DFT results

HSE predicts that a tantalum substitutional on molybdenum (TaMo) in monoclinic ZrMo<sub>2</sub>O<sub>8</sub> (C2/c) (substitution level 1/8) has a computed energy separation between the highest filled and lowest empty states of 2.834 eV, a total spin moment per cell of 1 μB and a largest on-site spin moment of 0.736 μB.
TPSS gives Ge<sub>3</sub>C (Imm2) an average DOS within approximately ±0.4 eV of the Fermi level of 0.118 states/eV per atom and an enthalpy of mixing ΔH<sub>mix</sub> with respect to pure P63/mmc germanium and P63/mmc carbon of 389.5 meV atom⁻¹.
HSEsol predicts that La<sub>2</sub>MnNiO<sub>6</sub> (010) (P2<sub>1</sub>/c) (10.8 Å thick film) (remark: doubtful: it includes the strain energy of another functional's geometry) has a γ<sub>surf</sub> of 1.45 J/m².
PBEsol+DMFT gives a germanium substitutional on arsenic (GeAs) (4-fold site) in La<sub>2</sub>MnIr<sub>4</sub>As<sub>3</sub> (P-4m2) (substitution level 1/9) (remark: not the ground state) a largest long-lived d-shell local moment in the paramagnetic state of 3.489 μB and a max. instantaneous d moment of 3.665 μB.
r2SCAN+D3(BJ) predicts that Cd<sub>4</sub>HgS<sub>4</sub>Se (R3m) has a conduction-band effective mass of 0.11 m₀.
r2SCAN+rVV10 predicts that a neutral Ga vacancy (site 1 of 3) in a sheet of InGa3Se4 (32-atom cell) (remark: doubtful) has a total spin moment per cell of 0.000 μB and a largest on-site spin moment of 0.000 μB.
MACE-MPA-0 (machine-learned potential) gives the (0001) surface of Ti3Mo2 (R-3m) (4.6 Å film) a γ<sub>surf</sub> of 1.94 J/m².
HSE03 predicts that Mg<sub>3</sub>Zr<sub>4</sub> (0001) (P6<sub>3</sub>/m) (12.4 Å thick film) has a computed band gap of 0.00 eV.
HSE gives Y<sub>4</sub>ScS<sub>4</sub> (101) (I4/m) (9.1 Å thick film) an E<sub>vac</sub> − E<sub>F</sub> of 2.85 eV.
GGA-PBEsol gives VRuCoGa (110) (P4mm) (6.3 Å thick film) an E<sub>vac</sub> − E<sub>F</sub> of 4.92 eV.
In experiments on undoped RuAl2 (Fddd), the band gap is 0.3 eV (polycrystal, 95% dense, Arrhenius fit of resistivity above 500 K). HISS gives Mn substituting for Al in RuAl2 (I4/mmm) (1 in 32) (remark: doubtful: the moment doesn't fit the electron count, so bands are partly filled on this k-mesh) a computed width of the largest electronic gap close to E<sub>F</sub> of 0.450 eV, a computed energy separation between the highest filled and lowest empty states of 0.000 eV, a total spin moment per cell of 5 μB and a largest on-site spin moment of 4.332 μB.
HSE predicts that the (010) surface of TaWMo2 (Imm2) (6.7 Å film) (remark: doubtful: it includes the strain energy of another functional's geometry) has a γ<sub>surf</sub> of 3.49 J/m².